Q: What does DFT-LDA give for CuCrS2 [R3m]?
A: The magnetic moment is 0.73 μB/atom.

Task: estimate the GGA-PBE result for VFeO$_4$ [Cmmm] (remark: not the ground state).
Answer: magnetic moment 0.56 μB/atom

Q: What does rSCAN give for RuTiO$_4$ [P2$_1$/c]?
A: The magnetic moment is 0.33 μB/atom.

Q: What does DFT-LDA give for Co2FeAl [Fm-3m]?
A: The magnetic moment is 1.24 μB/atom.
Experiment gives it a saturation moment per atom of 1.3 μB (Heusler, polycrystal, 4.2 K, SQUID magnetometry).

Task: estimate the HSE result for WNiPb$_2$O$_6$ [Fm-3m] (-1% uniaxial strain parallel to [001]).
Answer: magnetic moment 0.20 μB/atom

Q: What does RPBE give for In$_2$Ru$_3$Mn$_3$C$_2$ [P-4m2]?
A: The magnetic moment is 0.60 μB/atom.

Q: What does r²SCAN+D3(BJ) give for CuK$_2$F$_4$ [P2$_1$/c]?
A: The magnetic moment is 0.14 μB/atom.

Task: estimate the r²SCAN result for VHgAg$_5$O$_6$ [P-31c].
Answer: magnetic moment 0.00 μB/atom

Task: estimate the GGA-PBEsol result for CrN [Fm-3m] (on the lattice of NbN).
Answer: magnetic moment 1.42 μB/atom

Task: estimate the GGA-PBEsol result for Ni$_4$Pt$_2$PdCo [Pmmm].
Answer: magnetic moment 0.67 μB/atom

Task: estimate the GGA-PBE result for VZr$_2$HfN$_4$ [Pmm2] (AFM stacking of FM (100) layers).
Answer: magnetic moment 0.00 μB/atom

Task: estimate the DFT-LDA result for ZrReS2Te2 [P-6m2].
Answer: magnetic moment 0.00 μB/atom

Task: estimate the PBE+U result for VCd$_2$Li$_3$O$_6$ [C2/m].
Answer: magnetic moment 0.00 μB/atom

Q: What does DFT-LDA give for CrGe$_2$Se$_3$ [Immm]?
A: The magnetic moment is 0.67 μB/atom.

Q: What does DFT-LDA give for Ni$_3$MnB$_2$C$_2$ [P-6m2]?
A: The magnetic moment is 0.04 μB/atom.

Task: estimate the GGA-PBEsol result for Ni$_3$Pd [Cmmm] (-3.6% equibiaxial strain in (100), other strain components zero).
Answer: magnetic moment 0.55 μB/atom
Experimentally, unstrained Ni0.75Pd0.25 (alloy, Fm-3m) has a saturation moment per atom of 0.59 μB.